First-principles data

When scheelite-type ScVO4 in I41/a is calculated with evGW0, the computed band gap is 4.55 eV. In the lab, ScVO4 (I41/amd) shows an optical gap of 3.49 eV (77 K, lowest band of the luminescence excitation spectrum).
When S₃₂SnY₁₆Zn₇ in No. 215 is calculated with r2SCANh, the computed band gap is 1.45 eV.
When La₂MgMoO₆ in No. 2 is calculated with r2SCAN, the computed band gap is 0.48 eV.
We ran r2SCANh on MoO₁₆Sn₁₁Sr₄ in No. 1 and found that its computed band gap is 1.61 eV.